Simulation summary

Zn, (10-10) film, around 11 angstroms thick, outermost zinc swapped out for lead; DFT (PBEsol); work function φ: 3.74 eV
VFe2Co(110) surface (P4/mmm), 8.1-Å-thick slab; DFT (r2SCAN) (remark: doubtful); DOS near EF (about ±0.2 eV): 0.728 states/eV per atom; spin polarization P close to the Fermi level: -25.14 %; maximum spin magnetic moment on a single atom: 2.676 Bohr magnetons
cubic K2SiF6 (Fm-3m), Cs-on-K substitution (Cs_K), substitution level 1/8; HSE06@PBE; computed largest spacing between adjacent energy levels near the Fermi level: 9.772 eV; computed energy of the lowest unoccupied state relative to the highest occupied state: 9.772 eV [observed: undoped K2SiF6 (Fm-3m): optical gap = 9.6 eV (powder, 7.3 K, exciton peak in synchrotron VUV luminescence excitation spectrum)]
Cu4SbAs (P4mm), neutral Sb monovacancy (V_Sb), 24-site supercell; DFT (PBEsol); DOS near EF (about ±0.4 eV): 0.323 states/eV per atom
rock-salt LuS(001) surface, 21.2-Å-thick slab; DFT (PBEsol); surface energy per unit area: 0.70 J/m2
MgZnTe2 (P3m1), (11-20) surface, 6.6 Å film; HSE06@PBE; computed smallest direct gap: 3.158 eV
Ge2Sn (P-3m1); PET-OMAD-S (machine-learned potential); ΔEf: 0.04 eV atom⁻¹
CdHgS2 (P3m1), As-on-S substitution (As_S) (next to 1 Cd and 3 Hg), substitution level 1/18; DFT (PBE); computed energy of the lowest unoccupied state relative to the highest occupied state: 0.000 eV
InAlAsSb (Pmm2); DFT (PBEsol); lattice parameter a: 4.299 Å; lattice constant b: 4.342 Å; c: 6.106 Å
LuReNiAl (F-43m); MACE-MPA-0 (machine-learned potential); ΔEf: -0.10 eV atom⁻¹
NiSi2 (Fm-3m), Co substituting for Ni, 1 in 16; DFT-LDA (remark: doubtful: it includes the strain energy of another functional's geometry); ΔE_sub: -0.70 eV
In2GaP2As (P3m1), neutral In-on-As antisite defect (In_As), 24-atom supercell, referenced to the pure elements; DFT (PBEsol) (remark: doubtful); defect formation energy: 1.68 eV
CuPt-type Ga2AsSb, neutral Sb self-interstitial (Sb_i), 28-site supercell; DFT (PBEsol); maximum host-atom displacement Δr_max: 1.435 Å
BaSrCr2O6 (Fm-3m), V substituting for Cr, 1 in 8; DFT (PBEsol); ΔE_sub: -2.33 eV
LaCo4Zn (P-6m2); optB88-vdW; net magnetic moment μ: 0.70 Bohr magnetons per atom
FeCo3 (Pm-3m); DFT (r2SCAN); ΔEf: -0.04 eV atom⁻¹
ZrGeO4 (Cmmm); DFT (PBEsol); ΔEf: -2.52 eV atom⁻¹
MgZnO2(11-20) surface (R3m), 9.8-Å-thick slab; DFT (PBE); surface energy per unit area: 1.10 J/m2
GaAlNP(11-20) surface (R3m), 3.5-Å-thick slab; DFT (PBE); valence band maximum below the vacuum level: 5.84 eV
Sn3Si3Ge10 (Imm2), neutral Si-on-Sn antisite defect (Si_Sn) (next to 2 Ge and 2 Si), 32-site supercell; DFT (PBE); mean outward relaxation of the nearest neighbours around the defect: -0.156 Å; maximum host-atom displacement Δr_max: 0.164 Å
orthorhombic TiNiSi (Pnma), (100) surface, 6.2 Å film; DFT (PBE); DOS near EF (about ±0.2 eV): 0.851 states/eV per atom
GaAl4P5 (Imm2), neutral Al monovacancy (V_Al) (site 1 of 2), 30-site supercell; DFT-LDA; computed largest spacing between adjacent energy levels near the Fermi level: 1.138 eV; computed energy of the lowest unoccupied state relative to the highest occupied state: 0.000 eV
LiAl3, (111) film, around 12 angstroms thick, outermost aluminum swapped out for indium; r2SCAN+D4; work function φ: 3.90 eV
Ga5AlN6 (P3m1), Ge-on-Ga substitution (Ge_Ga) (site 5 of 5), substitution level 1/20; DFT (r2SCAN); computed largest spacing between adjacent energy levels near the Fermi level: 2.399 eV; computed energy of the lowest unoccupied state relative to the highest occupied state: 0.000 eV